Calculated properties

compound; space group; case; functional; remark; result; lab value
ordered Sn0.5Ge3.5C; I-4m2, #119; (100) biaxial strain, ε = -1%; LDA; -; computed VBM–CBM gap 0.00 eV; -
TiNbWAl; P4mm, #99; under 2.5 GPa; LDA; -; "electronic DOS in a window of about ±0.2 eV centered on the Fermi energy 0.530 states/eV per atom; ⟨v_F⟩ 2.941 10⁵ m/s"; -
Rb2AgInF6; Fm-3m; -; r²SCAN; -; atomic volume 17.7 Å³ per atom; -
Ir2CoAl4; R-3m; -; optPBE-vdW; -; atomic volume 14.7 Å³ per atom; -
La2Ag3Si; Pmm2, #25; -; SevenNet-l3i5 (machine-learned potential); -; B_0 64 GPa; -
Al3BP3Sb; Amm2, #38; -; r²SCAN+D3(BJ); -; computed VBM–CBM gap 0.99 eV; -
Cu2ZnTiS2Se2; Fmm2, #42; -; r²SCAN+SOC; -; reciprocal of the direction-averaged inverse hole effective mass 0.963 m₀; -
ScCuSe2; P-42_1m, #113; -; r²SCAN+D3(BJ); -; formation enthalpy -1.28 eV per atom; -
ordered Mg0.5Cd0.5Te; R3m, #160; -; HSE06; -; formation enthalpy -0.81 eV per atom; -
TiN (titanium mononitride); R3m, #160; -; HSEsol; doubtful: it includes the strain energy of another functional's geometry; total energy with respect to the NaCl-type structure 84.09 meV atom⁻¹; -
K2NaLiZn2S4; C222, #21; -; PET-OMAD-S (machine-learned potential); -; atomic volume 21.2 Å³ per atom; -
SrAg6F8; R-3, #148; -; r²SCAN; doubtful: it relaxed to a cell whose proportions differ from the given one's by over 8%; B_0 61 GPa; -
SrCaTi2N4; P4mm; -; r²SCAN0; -; computed E_g^dir 2.955 eV; -
InAlPAs; R3m, #160; +3% biaxial (0001) strain at constant perpendicular cell length; HLE17; -; computed VBM–CBM gap 1.13 eV; -
Sc2TaC2; C2/c, #15; -; MACE-MPA-0 (machine-learned potential); -; lowest Γ-point phonon frequency excluding acoustic modes (imaginary reported as negative) 115.4 cm-1; -
antiperovskite Ca3SnO; Pm-3m, #221; +1.5% biaxial (111) strain at constant perpendicular cell length; rSCAN; -; "strain energy per atom 4.849 meV atom⁻¹; average in-plane stress (tensile positive) 2.111 GPa"; -
AlCu; Cmmm, #65; -; HISS; -; electronic DOS in a window of about ±0.4 eV centered on the Fermi energy 0.236 states/eV per atom; -
TiPS; P4/nmm; on the lattice of ZrPS; GGA-PBEsol; -; ρλ along the c-axis 53.58 10⁻¹⁶ Ω m²; -
MgZrCo; Cmcm, #63; under 9 GPa; EAM (force field); doubtful: it relaxed to a cell whose proportions differ from the given one's by over 8%; atomic volume 16.6 Å³ per atom; -
stannite-type CuMn2InSe4; I-42m; -2.25% biaxial strain in the (001) plane; AM05; -; computed E_g^dir 0.907 eV; -
Al4Se3S3; Cm; -; evGW0@PBEsol; -; computed E_g^dir 2.663 eV; -
ZnSb2Se; R3m; -; optB88-vdW; -; atomic volume 29.6 Å³ per atom; -
TaZr3Ga2; Fmm2, #42; -; GGA-PBEsol; -; room-temperature resistivity 36.9 μΩ·cm; -
FeTe (iron monotelluride); P6_3/mmc, #194; -; GGA-PBEsol; -; atomic volume 17.3 Å³ per atom; volume = 17.67 Å³/atom (diffraction)